First-principles data

With r²SCAN, we obtain for neutral Li in an interstitial position in BeCd3Zn2Te6 (beryllium cadmium zinc telluride) (P1, #1) (supercell size: 24 atoms, reference: pure elements) (remark: doubtful: it includes the strain energy of another functional's geometry) a defect formation energy of 0.69 eV.
With LDA, we obtain for Hf at the Pb position in rock salt lead selenide (Fm-3m, #225) (with 12.5% hafnium) a calculated widest DOS gap near the Fermi level EF of 0.500 eV and a calculated highest occupied to lowest unoccupied eigenvalue gap of 0.000 eV. Measurements on undoped PbSe (Fm-3m) find a band gap of 0.27 eV (powder, diffuse reflectance).
Calculations on a neutral Au vacancy defect (site 2 of 4) in Au7Ag3 intermetallic (P-1, #2) (supercell size: 30 atoms) with HSE06 (remark: doubtful) yield an electronic DOS in a window of about ±0.4 eV centered on the Fermi energy of 0.217 states/eV per atom.
With r²SCAN, we obtain for O at the C position in Ti3AuC (titanium gold carbide) (Pm-3m, #221) (1 out of 8) (remark: doubtful) an energy of substitution of -3.56 eV.
Calculations on ferrous sulfate (Pmn2_1, #31) with HSE06 (remark: not the ground state) yield a calculated band gap of 4.11 eV.
Calculations on Tl3CdBi intermetallic (P2_1/m, #11) with PBEsol yield an electronic DOS in a window of about ±0.4 eV centered on the Fermi energy of 0.443 states/eV per atom.
Calculations on Y4Ir2Pd intermetallic (C2/m, #12) with r²SCAN yield an a-axis length of 8.370 angstrom, a unit-cell parameter b of 4.833 angstrom, a c-axis length of 8.373 angstrom, a mass per unit volume of 8.805 g/cm^3, a mean nearest-neighbour distance of 2.935 angstrom and a mean separation ⟨d⟩ between iridium and its 8 closest neighbors of 2.960 angstrom.
With HSE12s, we obtain for the (10-10) surface of Ru3CuAl2 (P-3m1) (7.3 Å film) an electronic DOS in a window of about ±0.2 eV centered on the Fermi energy of 0.394 states/eV per atom.